First-principles data

YAg₂Si₂ (I4/mmm) by WC → mean atomic volume 18.0 A^3/atom
palladium diselenide (P2₁/c), -2% biaxial strain in the (001) plane by rVV10 → mean atomic volume 22.6 A^3/atom [measured: unstrained PdSe2 (Pbca): volume = 21.20 Å³/atom (diffraction)]